Q: What does r²SCAN give for BaGa2O4 (P6322)?
A: The magnetic moment is 0.00 μB/atom.

Q: What does a test of r2SCAN+rVV10's magnetic order (no splitting calculated) give for Cl4 F2 K2 Os1 (#139)?
A: The mean altermagnetic splitting in HSE06 is 0.000 eV.

Q: What does r²SCAN give for Ag2 Sn1 Te3 (#44)?
A: The density is 5.91 g/cm³, the energy above competing phases is -3 meV/atom, the cohesive energy is 2.79 eV/atom and the states at Fermi level is 0.087 per eV per atom.

Q: What does PBE give for B2 C1 Ce1 Rh2 (#139)?
A: The volume is 12.6 Å³/atom.
In experiments on B2 C1 Ce1 Rh2 (I4/mmm), the volume is 12.52 Å³/atom (diffraction).